Benchmark for C15H26Br2N2Zn (P1)

Volume
- measured: 9.39 Å³/atom (296 K, diffraction)
- calculated, r2SCAN+rVV10: 8.83 Å³/atom